First-principles data

Within hybrid DFT (HSE06), Ag2CdSnSe2S2 (C2, #5) is found to have a computed direct band gap of 1.20 eV.
rock-salt HfN (Fm-3m, #225) (non-spin-polarized) was studied in DFT (r2SCAN), where its V/N equals 12 Å³/atom. Experiment gives HfN (Fm-3m) a volume of 11.53 Å³/atom (diffraction).
Within r²SCAN+rVV10, KIr4Al3Ge (P4/nmm, #129) is found to have a magnetic moment per atom of 0.0 Bohr magnetons per atom.
Ba2BiNbO6 (Cmc21, #36) was studied in a learned potential, harmonic, on a structure that the potential relaxed and DFT didn't, where its frequency of the softest zone-centre optic mode with a machine-learning interatomic potential (negative when imaginary) equals 56 cm^-1, its highest Γ-point phonon frequency without LO-TO splitting (machine-learning potential) equals 833 cm^-1, its MLIP-predicted frequency of the softest cell-doubling mode (negative for an unstable mode) equals 28 cm^-1, its frequency of the most unstable phonon mode with a machine-learned interatomic potential (negative, or 0 if all modes are stable) equals 0 cm^-1, its highest phonon frequency from a machine-learned interatomic potential equals 834 cm^-1 and its first moment of the normalised phonon DOS from a machine-learned potential equals 285 cm^-1.
Within DFT (r2SCAN), Al12Ge (R-3, #148) is found to have a D_calc of 3.15 g/cm^3, a decomposition energy ΔEd (compound minus competing phases) of 47 meV per atom, a cohesive energy of 3.57 eV per atom and a DOS(EF) of 0.37 per eV per atom.
A V_O× center in BaGdO2 (R-3m, #166) (O-rich chemical potentials) was studied in DFT (r2SCAN), where its formation energy E_f equals 6.8 eV.
tetragonal GeS2 (I-42d, #122) was studied in vdW-DF-cx, where its E_form equals -0.3 eV per atom. In the lab, GeS2 (P21/c) shows a formation enthalpy of -125 kJ/mol (at 298 K, by fluorine bomb calorimetry).
the wurtzite-derived Zn2SbN3 (100) surface (Cmc21, #36) was studied in DFT (r2SCAN), where its E_surf equals 1.2 J m⁻².
MoCoSi (Pnma) was studied in r²SCAN, harmonic, where its r2SCAN-calculated lowest optical vibrational frequency at Γ (minus sign for imaginary modes) equals 143 cm^-1, its max. phonon frequency at q = 0 (r2SCAN, without NAC) equals 449 cm^-1, its lowest cell-doubling phonon frequency (r2SCAN, negative if imaginary) equals 92 cm^-1, its r2SCAN imaginary soft-mode frequency (most negative value, 0 if none) equals 0 cm^-1, its maximum phonon frequency (r2SCAN) equals 451 cm^-1 and its centre of gravity of the r²SCAN vibrational density of states equals 266 cm^-1.
Within DFT (r2SCAN), TlAl3Mo3O11 (P63mc) is found to have a K0 of 190 GPa.
the LiInHf2S6 (101) surface (I41/amd, #141) was studied in r²SCAN+rVV10 (remark: may be polar), where its E_surf equals 0.8 J m⁻².
Within DFT (r2SCAN), Hf3C2Sb2 (P-3m1) is found to have an E_form of -0.8 eV per atom.
LiBaP (P63/mmc, #194) was studied in r²SCAN+rVV10, where its E_form equals -1.1 eV per atom.
Na3Ga3As4O12 (I-43d, #220) was studied in hybrid DFT (HSE06), where its computed direct band gap equals 5.47 eV.
the Sc4TaN5 (010) surface (Immm, #71) was studied in r²SCAN+rVV10, where its WF equals 2.2 eV.
Within DFT (r2SCAN), Ta4N5 (I4/m, #87) is found to have a V/N of 11 Å³/atom.